ordered Sn0.5Si0.5O2 [Cmmm], biaxial ε∥ = -0.75%, (001) plane by PBEsol (remark: without LO-TO splitting) => highest phonon wavenumber at q = 0 (without LO–TO splitting) 842 cm-1
delafossite CuEuO2 by PBE => density of electronic states g(E) within roughly 0.2 eV on either side of the Fermi level 1.084 states/eV per atom, mean Fermi velocity ⟨vF⟩ 0.985 10⁵ m/s, electron spin polarization in an energy window around EF 100 %, highest spin moment of any atom 6.114 μ_B
O5SnW [Pm], at a pressure of 5 GPa by PBE (remark: doubtful) => calculated minimum vertical band gap 1.139 eV
TiZnGa2 [P4/mmm] by PBE => V/N 15.3 Å3/atom
SSe4TeZn6 [P3m1] by PBE => elastic stiffness constant C13 30.51 GPa, elastic stiffness constant C33 109.7 GPa, elastic stiffness constant C44 22.01 GPa, Poisson's ratio (Voigt–Reuss–Hill average) 0.294, polycrystalline longitudinal sound velocity 4.234 km/s, transverse sound velocity vt of the polycrystalline aggregate 2.287 km/s
33R-CSi, [0001] axis strained uniaxially by +1.6% by HSE06 => calculated band gap 2.82 eV; vs experiment: unstrained CSi (33R, R3m): band gap = 3.0 eV (4.2 K)
Fe3Li3O8Sb [C2/m] by r²SCAN => highest spin moment of any atom 4.050 μ_B
Cu3Au-type Pt3Sn, at a pressure of 2 GPa by PBEsol => V/N 16.0 Å3/atom; vs experiment: Pt3Sn (Pm-3m) at ambient pressure: volume = 16.00 Å³/atom (diffraction)